DFT results

DFT-LDA predicts that a (101̄0)-oriented surface of hexagonal GaAl₂As₃ (space group P6₃mc) (3.5 Å film) (remark: doubtful: it includes the strain energy of another functional's geometry) has a surface energy per unit area of 0.6 J/m^2.
PET-OMAD-S (machine-learned potential) gives monoclinic NbMo₂Pt₂Si₆ (space group Cm) a formation energy of -0.5 eV per atom.
r²SCAN+rVV10 gives a (1 1 1)-oriented surface of cubic MnIr₃ (space group Pm3̄m) (4.4 Å film) (remark: doubtful: it includes the strain energy of another functional's geometry) a surface energy per unit area of 2.6 J/m^2.
PBEsol+D3(BJ) predicts that the (001) surface of Rb2SrSnTe4 (space group I-42m) (15.9 Å film) has an ionization potential of 5.0 eV.
Experimentally, SrTiO3 (perovskite, Pm-3m) has a band gap of 3.3 eV. DFT (PBEsol) predicts that rhombohedral strontium titanium trioxide (space group R3m) has a calculated E_g of 2.0 eV.
r2SCAN meta-GGA gives the (100) surface of YCuO3 (space group Pnma) (6.2 Å film) a surface energy per unit area of 1.2 J/m^2.
AM05 predicts that a cadmium dopant on an indium site (Cd(In)) (site 2 of 2) in monoclinic In₂B₅N₇ (space group Cm) (16.7% Cd) has a calculated energy separation between the highest filled and lowest empty states of 0.000 eV.
r2SCAN meta-GGA predicts that a (1 0 0)-oriented surface of tetragonal Ra₂TeF₂ (space group I4/mmm) (4.4 Å film) has a CBM depth below vacuum of 1.3 eV.
DFT (PBEsol) gives triclinic CuInSnTe₂Se₂ (space group P1) a mean atomic volume of 29 Å³ per atom.
r2SCAN meta-GGA predicts that HfNb5Pd4Al6 (space group Amm2) has a mean atomic volume of 17 Å³ per atom.
r2SCAN meta-GGA predicts that a neutral nitrogen vacancy (V(N)) (next to 6 W) in hexagonal W₃Cr₂N₅ (space group P6̄m2) (40-atom cell) has a D(E) averaged from about 0.4 eV below to about 0.4 eV above E_F of 0.642 states/eV per atom.
DFT (PBEsol) gives hexagonal Hf₄AuZnN₂ (space group P6̄m2) (remark: without LO-TO splitting) an ω_max(Γ) of 538 cm⁻¹.
r²SCAN+D3(BJ)-ATM predicts that monoclinic Mg₂ZnV₂O₈ (space group C2/m) has a formation energy of -2.6 eV per atom.
HSE06 hybrid DFT predicts that a carbon dopant on a boron site (C(B)) in tetragonal Mg₂Rh₅GaB₂ (space group P4/mbm) (1 in 8) has a substitutional energy of 2.0 eV.
r2SCAN meta-GGA gives a neutral palladium vacancy (V(Pd)) in tetragonal Pd₂Au (space group I4/mmm) (27-atom cell) a D(E) averaged from about 0.4 eV below to about 0.4 eV above E_F of 1.136 states/eV per atom.
OFR2 gives Zr substituting for Pt in L12 TiPt3 (space group Pm-3m) (8.33% Zr) a D(E) averaged from about 0.4 eV below to about 0.4 eV above E_F of 0.734 states/eV per atom.